Simulation summary

DyBO3 [R-3c] by r2SCAN (remark: 4f levels left out) → calculated band-gap energy 5.81 eV
monoclinic Ag2CO3 by r2SCAN → bulk modulus B0 65 GPa
YV6S8 [P2/m] by r2SCAN → maximum local magnetic moment 2.21 μ_B, net magnetization 0.00 T, energy by which FM order is favored over the best competing order -151.1 meV per magnetic atom
Sr2AlHF6 [Pnma] by r2SCAN+rVV10 → volume per atom 14.3 A^3/atom
WSi2N4 [P63/mmc], (0001) surface by r2SCAN+rVV10 → ionization potential (IP) 5.15 eV
CsZnAmSe2S [Cmcm] by r2SCAN → calculated band-gap energy 0.00 eV
Ge2SeS [P-6] by HSE06 → calculated Eg^dir 1.59 eV, calculated band gap with SOC 1.40 eV, mass density 3.33 g cm⁻³, energy above the lowest-energy combination of other phases 61 meV atom⁻¹ [lab value: Ge2SeS (alloy, Pnma): smallest direct gap 1.38 eV (polarised absorption and photoreflectance), band gap 1.38 eV (polarised absorption and photoreflectance)]
MgZnSe2 [Pmc2_1] by HSE06 → calculated Eg^dir 2.96 eV
Sc4Co7Ge6 [Im-3m] by r2SCAN → bulk modulus B0 143 GPa
LaSmYMgO5Cl [P21/c] by r2SCAN → volume per atom 15.1 A^3/atom
MgSc4ZrN6 [C2/m], neutral N vacancy by r2SCAN → change in total cell magnetization due to one vacancy 0.00 μ_B
chalcopyrite CuInTe2 by HSE06 → calculated Eg^dir 1.02 eV [lab value: band gap 0.95 eV (chalcopyrite, 298 K)]
chalcopyrite AgInTe2 by HSE06 → calculated band-gap energy 0.99 eV [lab value: band gap 1.03 eV]
SrCa3O2(O2)2 [P4/nmm] by r2SCAN+rVV10 → E_f -2.58 eV/atom
Ti2TaBi [P4/nmm] by r2SCAN+rVV10 → E_f -0.04 eV/atom
(0 0 1)-oriented Li2TiSnO2(AsO4)2 surface [P2_1/m], against: Si by band alignment (HSE06, as a correction to r2SCAN+rVV10) (remark: from the mean of two faces 0.6 eV apart; about 1.2 eV less on a face of like energy) → HSE06 conduction band offset at the most stable surface relative to Si 1.24 eV, lower of the electron and hole barrier heights from silicon calculated with HSE06 1.24 eV
(0001)-oriented Sc3Zr2Bi3 surface [P6_3/mcm] by the study of adsorption in HSE06+D4 (starting from r2SCAN+rVV10's structures) → E_ads of CH3 (HSE06+D4) -0.42 eV
Fe5ZnB2 [I4/mcm] by r2SCAN → mass density 7.49 g cm⁻³, energy above the lowest-energy combination of other phases 103 meV atom⁻¹, cohesive energy per atom 4.73 eV/atom, Fermi-level density of states 0.42 per eV per atom
CsCo4O8 [P63/mmc], (0001) surface by r2SCAN → surface energy per unit area 0.28 J/m²
Mg3TeSe2 [Cc] by r2SCAN+rVV10 → volume per atom 28.3 A^3/atom
NaBi7Cu7RuO8Se8 [Pm] by HSEsol → mass density 8.45 g cm⁻³, energy above the lowest-energy combination of other phases 51 meV atom⁻¹
ZnInGaON2 [Cc] by G0W0 with spin-orbit coupling → calculated band-gap energy 2.03 eV
Ca3Sc2Sn3 [P6_3/mcm] by r2SCAN → maximum local magnetic moment 0.01 μ_B, net magnetization 0.01 T, magnitude of the spin polarisation P at the Fermi energy 13 %
(3 3 1)-oriented TaMnCo2 surface [Fm-3m] by r2SCAN → surface energy per unit area 2.97 J/m²